First-principles data

CH₃N₃O₂Se (P-1) (+0.8% biaxial strain in the (010) plane) was studied in HSE06+D3, where its calculated band-gap energy equals 5.1 eV. Within vdW-DF-cx, Mg2ScAs2 (P-3m1) (-2% biaxial strain in the (10-10) plane) is found to have a calculated band-gap energy of 0.0 eV. Within SCAN, SrCaO₂ (P-3m1) is found to have a calculated band-gap energy of 3.5 eV. Within SevenNet-l3i5+D3(BJ) (machine-learned potential), RbAuH₂S₂ (Pm) (remark: doubtful: it relaxed to a cell whose proportions differ from the given one's by over 8%) is found to have an E_form of -0.4 eV atom⁻¹. Within DFT (r2SCAN), Pt₂PdFe₉ (P4/mmm) (-0.5% uniaxial strain along [001]) is found to have a DOS near EF (about ±0.4 eV) of 0.861 states/eV per atom, a spin polarisation of the electronic states near the Fermi level of -68.68 % and a maximum local spin moment of 2.977 μB. L12 Fe3Pt (Pm-3m) was studied in PET-OMat-S (machine-learned potential), where its total energy with respect to the P2/m structure equals -18.89 meV per atom. PbCd₂Te₃ (C2/c) was studied in PET-OMAD-S (machine-learned potential), where its lowest optical-branch frequency at the BZ center (negative for an imaginary mode) equals 32.60 1/cm. Within DFT (r2SCAN), CaTl2Bi2 (I4/mmm) is found to have a calculated band-gap energy of 0.0 eV. Within DFT (r2SCAN), ZrPdCuIn (P4/nmm) is found to have a volume of 17 Å3/atom. ScAl₃N₄ (R3m) was studied in mBJ (remark: doubtful), where its hole eff. mass (directional harmonic avg.) equals 1.121 m_0. Pt₁₀FeNi (P2/m) was studied in PET-OMat-S (machine-learned potential) (remark: not the ground state), where its lowest optical-branch frequency at the BZ center (negative for an imaginary mode) equals -34.70 1/cm. Within hybrid DFT (HSE06), Ge₂N₂O (Cmc2₁) (-0.75% uniaxial strain along [100]) is found to have a lattice constant a of 9.281 Å, a b-axis lattice constant of 5.797 Å, a c of 5.131 Å, a volumetric mass density of 4.554 g/cm^3, a mean nearest-neighbour distance of 1.777 Å and a shortest bond length from O to its first coordination sphere of 1.749 Å. Experiment gives Ge2N2O (Cmc21) a = 9.312, b = 5.755, c = 5.105 Å (time-of-flight neutron diffraction, on the paper's own axes). Co₄NiCu₃ (R-3m) was studied in DFT (r2SCAN), where its lattice constant a equals 4.986 Å, its c equals 12.30 Å, its volumetric mass density equals 9.125 g/cm^3 and its mean nearest-neighbour distance equals 2.493 Å. MnFe₃Co₂ (Pm) was studied in MEAM (force field) (remark: without LO-TO splitting), where its highest optical phonon frequency at Γ equals 295 1/cm. Within MACE-MPA-0 (machine-learned potential), CuAgNiSn2 (P3m1) is found to have a C44 of 27.72 GPa, a νH of 0.373, an aggregate compressional wave velocity VP of 3.638 km s⁻¹, a transverse acoustic velocity vT in polycrystalline form of 1.635 km s⁻¹ and an elastic Debye temperature θD of 208.9 K. Within DFT (r2SCAN), Y₄AsSb₃ (Cmmm) is found to have a lattice constant a of 8.668 Å, a b-axis lattice constant of 12.24 Å, a c of 4.315 Å, a volumetric mass density of 5.774 g/cm^3 and a mean nearest-neighbour distance of 3.023 Å. Within r2SCAN+D3(BJ), MgSn3O4 (I4mm) is found to have a lattice constant a of 3.816 Å, a c of 18.70 Å, a volumetric mass density of 5.422 g/cm^3, a mean nearest-neighbour distance of 2.121 Å, a shortest bond length from Sn to its first coordination sphere of 2.181 Å and a d_max from Sn to its first coordination shell of 2.272 Å. Within DFT-PBEsol, InTlBr₆ (R-3) is found to have a C33 of 44.61 GPa, a C44 of 15.15 GPa, a νH of 0.281, an aggregate compressional wave velocity VP of 2.588 km s⁻¹, a transverse acoustic velocity vT in polycrystalline form of 1.429 km s⁻¹ and an elastic Debye temperature θD of 152.9 K. Cu₂HgGeSe₂Te₂ (C2) was studied in MACE-MPA-0 (machine-learned potential) (remark: without LO-TO splitting), where its highest optical phonon frequency at Γ equals 215 1/cm. Mg₂CuAlSe₄ (I-42m) was studied in vdW-DF, where its volume equals 26 Å3/atom. Ca2SnO4 (Pbam) (+3% biaxial strain in the (010) plane) was studied in PET-MAD-S 1.6 (machine-learned potential), where its strain energy Es equals 15.08 meV per atom and its mean biaxial stress (tension positive) equals 5.935 GPa. Within DFT (r2SCAN), TaCo₂Al₅ (I4/mmm) is found to have an E_form of -0.4 eV atom⁻¹. Within MACE-MPA-0+D3(BJ) (machine-learned potential), GaYN₂ (P-3m1) is found to have a lowest optical-branch frequency at the BZ center (negative for an imaginary mode) of 110.2 1/cm. Within DFT-PBEsol, Sc₂MnNi (P4/mmm) is found to have a volume of 15 Å3/atom. Ag₂In₂STe₃ (C2) (at 3 GPa) was studied in DFT (r2SCAN), where its volume equals 29 Å3/atom. Within DFT (LDA), GeH₃BCl₅PSi (P2₁/m) (at 1 GPa) is found to have a volume of 20 Å3/atom. Within PET-MAD-S 1.6 (machine-learned potential), ScInPo₂ (P-3m1) (remark: without LO-TO splitting) is found to have a highest optical phonon frequency at Γ of 208 1/cm. Within r2SCAN-L, Ta₄Nb₃ (P6/mmm) is found to have an E_form of 0.1 eV atom⁻¹. IrCuN4 (Cmmm) was studied in HISS, where its calculated band-gap energy equals 0.0 eV. Pd₃Pb₄ (R-3m) (on the lattice of Pd3Sn4) was studied in DFT-PBEsol, where its DOS near EF (about ±0.2 eV) equals 0.376 states/eV per atom. Co₂Sn₃Pb (Pn-3m) was studied in DFT-PBEsol (remark: without LO-TO splitting), where its highest optical phonon frequency at Γ equals 188 1/cm. AsSbSeTe₂ (C2) (at 4 GPa) was studied in TPSS, where its volume equals 26 Å3/atom.